Computed values

SnTe₄Ti (Cmc2₁); HSE06 hybrid DFT; computed smallest direct gap 0.683 eV
SrPbF6 (R-3); DFT (PBEsol); computed smallest direct gap 2.927 eV
C10H10Cl2HgN6O2 (P-1); r2SCAN+D3(BJ); computed smallest direct gap 2.644 eV
C₆H₁₀BrNO₂ (P1̄); r2SCAN+D3(BJ); computed smallest direct gap 4.848 eV
O₃Sb₂ (P6₃mc); HSE06 hybrid DFT; computed smallest direct gap 1.701 eV; hole eff. mass (directional harmonic avg.) 0.917 mₑ [measured: O3Sb2 (Pccn): band gap 3.32 eV (powder, UV-Vis diffuse reflectance)]
HfS₆Ti₂ (C2/m); HSE12s; computed smallest direct gap 1.138 eV
Be₅Cd₃Se₄Te₄ (R3m); r2SCAN meta-GGA; computed smallest direct gap 0.750 eV
C2H6Zn (P21/c), at 3 GPa; B3LYP; computed smallest direct gap 5.946 eV
HLaSe (P6̄m2); HSEsol; computed smallest direct gap 3.142 eV; median energy of optical transitions 6.011 eV
BiCuS₂SeSr (Cmcm), with the lattice vectors of SrYCuS₂Se; SCAN0; computed smallest direct gap 3.245 eV
CsH₂O₈P₂Sc (P2₁/c), +4.5% [100] uniaxial strain, lateral dimensions fixed; HSE06 hybrid DFT; computed smallest direct gap 6.801 eV
CSe₂ (P4₂/mnm), at p = 4 GPa; HSE06+D3; computed smallest direct gap 2.292 eV
Al₆Sn₅ (R3̄c); DFT (PBEsol); computed smallest direct gap 0.395 eV
O₃PbZn₂ (Immm), at p = 5 GPa; r2SCAN meta-GGA; computed smallest direct gap 2.260 eV
AlN₆Sc₂Y₃ (Pmm2); HSE06 hybrid DFT; computed smallest direct gap 1.240 eV
F₆GaLiRb₂ (Fm3̄m); DD-r2SCANH; computed smallest direct gap 12.30 eV
Zr2TiPtS8 (P2/m); DFT-LDA; computed smallest direct gap 0.597 eV
pyrochlore-type O₇Sc₂Si₂; DFT (PBEsol); computed smallest direct gap 3.869 eV
CdMgSe₂ (Cmc2₁); HSE06 hybrid DFT; computed smallest direct gap 1.462 eV
GaSbSe (Cm), at p = 1 GPa; DFT-LDA; computed smallest direct gap 1.300 eV
CaCl₂O₆ (C2/c), with the lattice vectors of CaO₆Br₂; HSE06 hybrid DFT; computed smallest direct gap 6.823 eV
N₂Pt (Pa3̄), under biaxial strain of +0.8% in the (001) plane; r2SCAN meta-GGA; computed smallest direct gap 1.727 eV
BGaP₂ (P3m1), under biaxial strain of +1.6% in the (112̄0) plane; M08-HX; computed smallest direct gap 3.556 eV
C₄H₁₂F₄O₂S₂Sn₂ (P1̄); HSE06+D3; computed smallest direct gap 5.463 eV